SnS [I4/m], (100) surface, 11.1 Å film by GGA-PBEsol → electron affinity χ 4.07 eV; vs experiment: SnS (orthorhombic (GeS-type, Pnma)): electron affinity 3.78 eV ((100) face, photoemission plus optical absorption)
monoclinic lead(II) selenate, (001) facet, 3.5 Å thick by rev-vdW-DF2 → electron affinity χ 3.51 eV
Sc$_2$GeTe$_4$ [P-1], (001) facet, 12.8 Å thick by GGA-PBEsol → electron affinity χ 4.77 eV
MgZn$_2$P$_2$ (magnesium zinc phosphide) [P-3m1], (11-20) facet, 7.8 Å thick by WC → electron affinity χ 3.78 eV
Ge5S2SeTe2 [Cm], (010) surface, 5.9 Å film by WC → electron affinity χ 4.40 eV
Rb$_2$NaMnO$_4$ (rubidium sodium manganese oxide) [P2$_1$/m], (010) facet, 14.9 Å thick by r2SCAN+rVV10 → electron affinity χ 2.33 eV
germanium(II) telluride (GeTe) [P4/m], (001) facet, 9.9 Å thick by HISS → electron affinity χ 4.19 eV; vs experiment: GeTe (R3m): electron affinity 4.2 eV (2e+20 carriers per cm³, from Al-Al2O3-GeTe junction, tunnelling)
GeSb$_2$SeTe$_3$ [Pm], 2D sheet, number of layers: 1 by DFT-LDA (remark: doubtful) → electron affinity χ 5.21 eV
Bi$_3$SbS$_6$, (110)-oriented film, ca. 8 Å thick, in the ordered crystal's own setting, outermost S sites occupied by Se by HSE → electron affinity χ 4.32 eV
AuNbS3 [P21/m], sheet, 1 layer by r2SCAN+D3(BJ) → electron affinity χ 5.36 eV
FrTl$_2$Cl$_3$ (francium thallium chloride) [I4/mmm], (100) facet, 4.7 Å thick by r²SCAN → electron affinity χ 1.47 eV
Hf3S5Te [P31m], sheet, 1 layer by DFT-LDA → electron affinity χ 5.22 eV